First-principles data

compound; space group; system; functional; result; measured
AgZrF6 (silver zirconium fluoride); No. 2; -; DFT (PBEsol); "bandwidth W of the frontier d manifold 0.50 eV; largest hopping integral in the frontier d bands 0.049 eV; on-site energy spread within the frontier d manifold 0.00 eV"; -
Ba2Fe3NiAs4 (barium iron nickel arsenide); No. 2; -; r2SCAN meta-GGA; magnetic moment 0.00 μB per atom; -
CsPbI3 (cesium lead iodide); No. 2; -; r2SCAN+rVV10; enthalpy of formation -1.14 eV per atom; CsPbI3 (Pnma): formation enthalpy = -538.9 kJ/mol (solution calorimetry in DMSO)
Hf2S (hafnium sulfide); No. 194; -; r2SCAN+D4; enthalpy of formation -1.19 eV per atom; -
LaMnAl3 intermetallic; No. 119; -; r2SCAN meta-GGA; atomic volume 21.1 Å3/atom; -
CsTcBr3 (cesium technetium bromide); No. 221; -; r2SCAN+rVV10; atomic volume 32.7 Å3/atom; -
BaHfTe3 (barium hafnium telluride); No. 194; -; r2SCAN+rVV10; "mass per unit volume 6.79 g cm⁻³; atomization energy per atom 4.64 eV per atom; total DOS at the Fermi energy 0.22 per eV per atom"; -
MoMnSi (molybdenum manganese silicide); No. 38; double counting: fixed, kelvin: 600; PBEsol+DMFT at 600 K with a fixed double counting; "relative DMFT spectral weight of the magnetic ions at the poorer gap edge (taken as 0 for no gap or a gap set by a wide band) 0.0 %; site-averaged persistent magnetic moment μ_Mn in DMFT 1.0 μB"; -